PBEsol predicts that Si2GeN4(0 1 0) surface (space group P21/m) (5.9 Å thick) has a calculated band gap of 1.7 eV.
HSEsol gives a thin (110)-oriented layer of Nb4W3Mo4 (about 9 Å thick, orientation given in the ordered crystal's axes, with tantalum in place of the outermost tungsten) a calculated band gap of 0.0 eV.
v2-sregTM gives IrCoNiAl3(0 1 0) surface (space group Amm2) (8.2 Å thick) a calculated band gap of 0.0 eV.
r2SCAN predicts that the (100) surface of Cu7GaSi2 (space group I4/mmm) (4.0 Å film) has a calculated band gap of 0.0 eV.
WC gives RuRh2Co(1 1 0) surface (space group P4/mmm) (7.5 Å thick) a calculated band gap of 0.0 eV.
HSE06 predicts that the (11-20) surface of RbBrF2 (space group R-3m) (4.6 Å film) has a calculated band gap of 5.1 eV.
HISS predicts that EuPtGe(0 0 1) surface (space group P213) (6.5 Å thick) has a calculated band gap of 0.0 eV. When bulk EuPtGe (P213) is measured, the band gap is 0 eV (metallic, no gap).
HISS predicts that In5Sn6(1 1 0) surface (space group C2/m) (10.8 Å thick) has a calculated band gap of 0.0 eV.
r²SCAN+rVV10 gives In4AlP4Sb (space group Cm) a calculated band gap of 0.0 eV.
r2SCAN gives Tl2ZnSnSe4(1 0 0) surface (space group I-42m) (8.0 Å thick) a calculated band gap of 1.3 eV.
HISS gives Ag3AuSn4Sb4 (space group P-43m) a calculated band gap of 0.0 eV.
vdW-DF3-opt1 gives Rh3Al4 (space group R-3m) a calculated band gap of 0.0 eV.
r²SCAN+rVV10 gives Pt3Ir2Al (space group Cmmm) a calculated band gap of 0.0 eV.
PBEsol gives half-Heusler ZrPdGe(1 1 0) surface (6.5 Å thick) a calculated band gap of 0.0 eV.
HSEsol predicts that RhPt2Al4 (space group C2/m) has a calculated band gap of 0.0 eV.
PBEsol predicts that Nb2Rh2InSb(1 1 0) surface (space group I-42d) (8.7 Å thick) has a calculated band gap of 0.0 eV.